Calculated properties

| crystal | space group | case | method | remark | result | experiment |
|---|---|---|---|---|---|---|
| TiZn | P4/mmm | - | r2SCAN | - | E_form -0.3 eV/atom | - |
| K on framework Ga in siliceous CHA zeolite with 0 Ge | - | - | r2SCAN-D4 | - | BE of N2 26.6 kJ/mol; BE of CO2 45.8 kJ/mol; diameter of the largest free sphere (D_f) 3.5 Å | - |
| Rh4Pt2P | P4/mmm | - | r2SCAN | - | crystal density 13.78 g/cc; atomization energy per atom 5.51 eV/atom; Fermi-level density of states 1.168 per eV per atom | - |
| SrCaZnF6 | Cmc21 | - | a hybrid's calculation of manganese's light (HSE06 ΔSCF on r2SCAN+U's structure, scaled to measurement) | - | luminescence energy of divalent manganese 2.00 eV | - |
| VRe2Si2 | I4/mmm | - | r2SCAN | - | V/N 13 A^3/atom | - |
| K2Pt7 | R-3m | - | r2SCAN | - | theoretical E_gap 0.0 eV | - |
| CaSn3 | Pm-3m | - | r2SCAN+rVV10 | - | crystal density 6.29 g/cc; decomposition energy (negative if stable) 17 meV atom⁻¹; atomization energy per atom 3.56 eV/atom; Fermi-level density of states 0.24 per eV per atom | density = 6.01 g/cm³ (273 K) |
| Cu3VSe4 | P-43m | - | r2SCAN | - | net magnetic moment μ 0.0 μB per atom | - |
| HgCd2Cl6 | P-1 | (001) surface, against: Si | HSE06, with the vacuum from r2SCAN+rVV10 | - | HSE06-calculated ionization energy (IE) 8.53 eV; electron affinity χ calculated with HSE06 4.46 eV | - |
| Ca in 8 nm of Al1Ga18In17N36 | - | - | drift-diffusion with HSE06 capture coefficients and radiative matrix elements | - | common logarithm of the IQE at 10 amperes per square centimeter 1.89 % | - |
| YZrSb | P4/nmm | - | PBE | - | net magnetic moment μ 0.0 μB per atom | - |
| Au deposited at 330 K and 0.05 ML/s on Pd(100) under +2% strain | - | - | PBE barriers and bonds in kinetic Monte Carlo | - | log₁₀ of the island density N in cm⁻² 12.77; uncovered fraction of the seed surface after depositing 1 ML 2.92 % | - |
| Ni2Rh2Pt | I4/mmm | - | r2SCAN | - | net magnetic moment μ 0.0 μB per atom | - |
| Sr3Be4N4Te | P4/nbm | - | DD-r2SCANH with spin-orbit coupling | - | theoretical E_gap 2.3 eV | - |
| Pa2Ni6Ru2P | Amm2 | - | r2SCAN | - | crystal density 11.17 g/cc; decomposition energy (negative if stable) 33 meV atom⁻¹; atomization energy per atom 5.67 eV/atom; Fermi-level density of states 0.63 per eV per atom | - |
| Ti6N7 | Cmmm | - | r2SCAN | - | V/N 11 A^3/atom | - |
| TbMgNi2Sb2 | R3m | - | r2SCAN | - | E_form -0.7 eV/atom | - |
| TlTaF6 | R-3 | - | HSE06 | - | theoretical E_gap 6.3 eV | - |
| ZnAl2Se2S2 | P-4m2 | - | r2SCAN+rVV10 | - | net magnetic moment μ 0.0 μB per atom | - |
| Ba2ZnCl6 | Pc | - | r2SCAN+U, scaled to measurement | - | r2SCAN+U-derived photon energy of Mn(II) emission 1.85 eV | - |
| Cu2Al3Ge | R3m | - | r2SCAN | - | V/N 16 A^3/atom | - |
| ThCuAs2 | P4/nmm | - | r2SCAN | - | V/N 20 A^3/atom | - |
| ThIrSi | P4/nmm | - | PBE | - | E_form -0.9 eV/atom | - |
| BaGa2O4 | P6322 | - | HSE06 | - | theoretical direct band gap 4.81 eV | - |
| BaIrF6 | R-3 | - | r2SCAN | - | theoretical direct band gap 0.63 eV | - |
| Ba2NbMo3P4 (001) surface | P42/mcm | - | PBE | - | surface energy γ 0.6 J/m2 | - |
| Rh3ZnB | Pm-3m | - | r2SCAN | - | V/N 13 A^3/atom | - |
| Pb3BiF9 | Pm-3m | - | r2SCAN | - | crystal density 8.19 g/cc; decomposition energy (negative if stable) 44 meV atom⁻¹; atomization energy per atom 3.98 eV/atom | - |
| Sr2Ta2O7 | Cmcm | - | r2SCAN | - | crystal density 6.99 g/cc; decomposition energy (negative if stable) -11 meV atom⁻¹; atomization energy per atom 6.91 eV/atom | - |
| Mg2PdAg | Fm-3m | - | r2SCAN | - | V/N 17 A^3/atom | - |
| Ba8Ge8H3 | Cmm2 | - | r2SCAN+rVV10 | - | crystal density 5.30 g/cc; decomposition energy (negative if stable) 24 meV atom⁻¹; atomization energy per atom 3.70 eV/atom; Fermi-level density of states 0.26 per eV per atom | - |
| cubic GaN doped with magnesium to a concentration of 10^16 cm⁻³ and annealed at 590 °C after growth at 850 °C, anion share 0.9 and a hydrogen pressure of 10^0 bar | - | - | VASP (PBEsol with hybrid band edges) | hydrogen from H2 or its compound with the anion, whichever gives it the lower chemical potential | acceptor ionisation energy 0.127 eV | - |